PBE run on beta-lead dioxide finished: bulk modulus = 112 GPa [experiment: bulk modulus 175 GPa (rutile type)]
PET-MAD-S 1.6 (machine-learned potential) run on TiSi₄C₅ (Imm2) finished: bulk modulus = 208 GPa
PET-OMat-S (machine-learned potential) run on SnSi11 (Cm) finished: bulk modulus = 80 GPa
SevenNet-0 (machine-learned potential) run on TiTa7 (P2/m) finished: bulk modulus = 182 GPa
PBE+D3 run on Cu₂InAlTe₄ (I4̄) finished: bulk modulus = 53 GPa
GFN1-xTB (tight binding) run on germanium-I finished: bulk modulus = 69 GPa [experiment: bulk modulus 77.2 GPa (isothermal)]
SevenNet-l3i5 (machine-learned potential) run on Mg4Sb2O (I4/mmm) finished: bulk modulus = 66 GPa
PBE run on B2 nickel monoaluminide (Pm3̄m) finished: bulk modulus = 159 GPa [experiment: bulk modulus 158 GPa]